Calculated properties

According to r2SCAN, Ba2LaInO5 (Ima2, orthorhombic) has a net magnetization of 0.00 μ_B/atom.
At the PBE level, NaFeS2 (I-42d, tetragonal) shows a largest local moment of 2.96 μ_B, a net magnetization of 0.00 T and an energy of the lowest non-ferromagnetic order relative to the ferromagnetic state of -452 meV per magnetic atom.
According to PBEsol, W2Mo2TcN3 (P3m1, trigonal) has a net magnetization of 0.00 μ_B/atom.
According to r2SCAN, CuTa3S6 (C2/m, monoclinic) has a V/N of 19.5 A^3/atom.
According to r2SCAN+U, MnFeNbO6 (Pna21, orthorhombic) (element: Li) has an avg. E_bind of interstitial Li of 3.64 eV atom⁻¹, a V_avg for Li intercalation of 3.64 V, a volumetric swelling on lithium uptake of 8.7 %, an incorporated Li content x (atoms/f.u.) of 1 and an energy of the Li-filled structure relative to competing phases of 49 meV/atom.
According to r2SCAN+U, Cs5Ni2B3O10 (P2, monoclinic) has an E_f of -1.89 eV atom⁻¹.
As measured, Hg3AsSe4Br (P63mc) has a band gap of 2.1 eV (optical absorption). At the HSE06 with spin-orbit coupling level, Hg3AsSe4Br (P63mc, hexagonal) shows a HSE06 band-gap energy (SOC included) of 2.01 eV, a VBM spin splitting (HSE06) of 73 meV, a HSE06 spin splitting at the conduction band minimum of 1 meV, a valley splitting energy at the top of the valence band with the HSE06 hybrid functional of 73 meV and a difference between the minimum direct gap and the fundamental gap (HSE06+SOC) of 0.15 eV.
According to the learned potential PET-OMATPES, Gd3PdAl5 (P-62m, hexagonal) has a MLIP energy of the lowest competing structure found relative to the crystal (both relaxed with the same MLIP) of 141 meV/atom.
According to r2SCAN+rVV10, Rb4Tl3In3 (Imm2) has a V/N of 37.4 A^3/atom.
According to r2SCAN, La3Zr2N5I2 (I4/mmm, tetragonal) has a V/N of 21.6 A^3/atom.
According to r2SCAN, BaIn2Bi2 (P63/mmc, hexagonal) has a shear modulus of 19 GPa and a Young modulus of 48 GPa.
At the r2SCAN+rVV10 level, Li3Fe5S8 (P-42m, tetragonal) shows a V/N of 19.3 A^3/atom.
According to r2SCAN, Al2Ti2O7 (Cm, monoclinic) has a ρ of 3.76 g cm⁻³ and a cohesive energy E_c of 6.58 eV atom⁻¹.
At the r2SCAN+rVV10 level, BaPd2Bi2 (P4/nmm, tetragonal) shows a net magnetization of 0.00 μ_B/atom.
Experimentally, Fe3O4 (Fd-3m) has a density of 5.2 g/cm³ (293 K). At the r2SCAN+U level, Fe3O4 (Imma) shows a ρ of 5.07 g cm⁻³ and a N(E_F) of 0.152 per eV per atom.
According to r2SCAN+U, LiCuCoF6 (Cmmm, orthorhombic) has a largest local moment of 3.08 μ_B, a net magnetization of 0.00 T and an energy of the lowest non-ferromagnetic order relative to the ferromagnetic state of -11 meV per magnetic atom.
At the HSE06 level, KLaTe4 (P4/nbm, tetragonal) shows a computed direct band gap of 1.85 eV.
Experiment gives LaH3 (Fm-3m) an optical gap of 1.87 eV. At the HSE06 level, fcc LaH3 shows a computed direct band gap of 0.42 eV.
At the r2SCAN+U level, SrMn4O5 (C2/c, monoclinic) shows a computed direct band gap of 1.60 eV.
At the r2SCAN level, NaSrRu8O16 (P4/m, tetragonal) shows a computed band gap E_g of 0.00 eV.
In the lab, Ca(IO3)2 (P21/c) shows a formation enthalpy of -239.6 kcal/mol (298 K). According to r2SCAN, Ca(IO3)2 (C2/c, monoclinic) has an E_f of -1.09 eV atom⁻¹.
According to r2SCAN+D4, HP2O2F3 (P-1, triclinic) has a V/N of 13.8 A^3/atom.
According to r2SCAN+rVV10, ScTeI (P3m1, trigonal) has a ρ of 4.98 g cm⁻³, a decomposition energy (negative if stable) of 26 meV/atom and a cohesive energy E_c of 4.14 eV atom⁻¹.
According to r2SCAN, LiEu2CuSb2 (P-6m2, hexagonal) has a B_0 of 45 GPa.
According to PBE, PrCuTe2 (P21/c) has a V/N of 27.9 A^3/atom.
According to r2SCAN, Mn3SiN4 (I-42m, tetragonal) has a largest local moment of 3.48 μ_B, a net magnetization of 0.40 T, a modulus of the electron spin polarization P(E_F) of 91 % and an energy of the lowest non-ferromagnetic order relative to the ferromagnetic state of -248.4 meV per magnetic atom.
At the r2SCAN level, Na5NiS4 (P21/m, monoclinic) shows an E_f of -1.01 eV atom⁻¹.
According to r2SCAN, AgMg2AlS4 (Pmn21, orthorhombic) has a net magnetization of 0.00 μ_B/atom.
At the HSE06 level, WSb2O6 (Pc, monoclinic) shows an E_f of -1.66 eV atom⁻¹.
At the r2SCAN level, Mn3Rh4As (Im-3m) shows a V/N of 14.0 A^3/atom.
According to PBE, K5Te3 (I4/m, tetragonal) has an E_f of -0.97 eV atom⁻¹.
In experiments on LaOCl (P4/nmm), the density is 5.41 g/cm³ (PbFCl type, X-ray density from lattice constants, X-ray diffraction). According to r2SCAN, tetragonal LaOCl (P4/nmm) has a ρ of 5.37 g cm⁻³, a decomposition energy (negative if stable) of -206 meV/atom and a cohesive energy E_c of 6.19 eV atom⁻¹.